{"formula": "rock-salt NaF", "sg": "Fm-3m", "xc": "r2SCAN meta-GGA", "average volume per atom [Å^3/atom]": 12.1, "expt.": "volume 12.44 Å³/atom (303 K, diffraction)"}
{"formula": "Ti15VO24", "sg": "P1", "xc": "r²SCAN+U", "formation enthalpy [eV per atom]": -3.11}
{"formula": "(310) orthorhombic In2AlN3 surface", "sg": "Cmc21", "xc": "r2SCAN meta-GGA", "specific surface energy [J/m²]": 1.72}
{"formula": "stannite Cu2ZnSiTe4", "sg": "I-42m", "xc": "AFQMC on the volume (with the RPA's size correction)", "bulk modulus K calculated with AFQMC [GPa]": 57.7, "AFQMC equilibrium volume [Å^3/atom]": 26.44, "volume correction ΔV/V from AFQMC [%]": -0.5}
{"formula": "skutterudite CeRu4As12", "xc": "r2SCAN meta-GGA", "average volume per atom [Å^3/atom]": 18.2}
{"formula": "GaHf3N2", "sg": "P63/mmc", "xc": "r2SCAN meta-GGA", "B0 [GPa]": 197}
{"formula": "Ca3RuO6", "sg": "R-3", "xc": "r2SCAN meta-GGA", "average volume per atom [Å^3/atom]": 13.7}
{"formula": "rhombohedral MgNi4O8", "sg": "R-3m", "xc": "HSE06 hybrid DFT", "computed minimum vertical gap between the valence and conduction bands [eV]": 1.98, "volumetric mass density [g/cm3]": 4.77, "ΔE vs. competing phases [meV per atom]": 165}
{"formula": "W3Fe", "sg": "P4/mmm", "xc": "r2SCAN meta-GGA", "average volume per atom [Å^3/atom]": 15.1}
{"formula": "trigonal LiMgAlH6", "sg": "P321", "xc": "r2SCAN meta-GGA", "average H2 desorption energy for complete release [eV per molecule]": 0.63, "theoretical gravimetric H2 release capacity [%]": 9.41}
{"formula": "rhombohedral Fe3O2(O2)3", "sg": "R-3m", "xc": "HSE06 hybrid DFT", "maximum atomic magnetic moment μ_max [μ_B]": 3.92, "magnetization [T]": 0.59, "energetic preference for ferromagnetism over the lowest-lying alternative ordering [meV per magnetic atom]": -153}
{"formula": "(110) perovskite CaMoO3 surface", "xc": "r2SCAN meta-GGA", "specific surface energy [J/m²]": 1.42}
{"formula": "ZrTiW4", "sg": "F-43m", "xc": "derived from r²SCAN and from the RPA on formation and cohesion (on r²SCAN's orbitals)", "absolute difference between the RPA and DFT formation energies [eV per atom]": 0.038}
{"formula": "(101) tetragonal Pd2SeI2 surface", "sg": "I41/amd", "xc": "r²SCAN+rVV10", "specific surface energy [J/m²]": 0.45}
{"formula": "(10-11) hexagonal ScMn6Ge6 surface", "sg": "P6/mmm", "xc": "r2SCAN meta-GGA", "electron work function [eV]": 4.57}
{"formula": "tetragonal AlAsO4", "sg": "I-4", "xc": "r2SCAN meta-GGA", "formation enthalpy [eV per atom]": -2.16, "expt.": "AlAsO4 (P3121): formation enthalpy -1431.1 kJ/mol (298.15 K)"}
{"formula": "monoclinic GaV3O8", "sg": "Cm", "xc": "r²SCAN+U", "volumetric mass density [g/cm3]": 4.26, "ΔE vs. competing phases [meV per atom]": 32}
{"formula": "tetragonal Ta4N5", "sg": "I4/m", "xc": "r2SCAN meta-GGA", "formation enthalpy [eV per atom]": -1.27}
{"formula": "MnCo4Ge6", "sg": "I-42m", "case": "(110) surface", "xc": "r2SCAN meta-GGA", "specific surface energy [J/m²]": 1.32}
{"formula": "tetragonal HoTi2Ga4", "sg": "I4/mmm", "case": "spin-paired calculation", "xc": "r2SCAN meta-GGA", "volumetric mass density [g/cm3]": 7.35, "N(EF) [per eV per atom]": 0.677}
{"formula": "orthorhombic Co2FeO4", "sg": "Imma", "xc": "r2SCAN meta-GGA", "shear elastic modulus [GPa]": 71, "Young's modulus E [GPa]": 190}
{"formula": "rhombohedral Hf4BN2", "sg": "R-3m", "xc": "the RPA on the volume (on r²SCAN's orbitals)", "RPA equilibrium volume [Å^3/atom]": 13.81}
{"formula": "tetragonal CuAlGeS4", "sg": "I-4", "xc": "r²SCAN+rVV10", "formation enthalpy [eV per atom]": -0.73}
{"formula": "orthorhombic PtVO4", "sg": "Cmmm", "xc": "HSE06 hybrid DFT", "computed band-gap energy [eV]": 1.32}
{"formula": "monoclinic K2Mg3H8", "sg": "C2/m", "xc": "r2SCAN meta-GGA", "mass loss as H2 in the first decomposition step [%]": 1.27}
{"formula": "monoclinic ordered Sr1.25Ca0.75Si", "sg": "Pm", "xc": "LAK", "volumetric mass density [g/cm3]": 2.98, "ΔE vs. competing phases [meV per atom]": 8}
{"formula": "orthorhombic Hg2BeTe3", "sg": "Imm2", "xc": "r2SCAN meta-GGA", "volumetric mass density [g/cm3]": 7.18, "ΔE vs. competing phases [meV per atom]": 31, "cohesion energy [eV per atom]": 2.18}
{"formula": "tetragonal BeSiP2", "sg": "I-42d", "xc": "HSE06 hybrid DFT", "computed band-gap energy [eV]": 1.87}
{"formula": "(331) cubic Ti2CrRh surface", "sg": "Fm-3m", "xc": "r2SCAN meta-GGA", "electron work function [eV]": 4.01}
{"formula": "orthorhombic Mn3Fe3Ga2", "sg": "Pmmm", "xc": "r2SCAN meta-GGA", "shear elastic modulus [GPa]": 64, "Young's modulus E [GPa]": 163}
{"formula": "trigonal Fe2Co3Ga", "sg": "P-3m1", "xc": "r2SCAN meta-GGA", "net spin moment [μB/atom]": 1.67}
{"formula": "cubic Fe13Si3", "sg": "Pm-3m", "xc": "r2SCAN meta-GGA", "volumetric mass density [g/cm3]": 7.42, "ΔE vs. competing phases [meV per atom]": 17, "cohesion energy [eV per atom]": 4.82, "N(EF) [per eV per atom]": 0.71}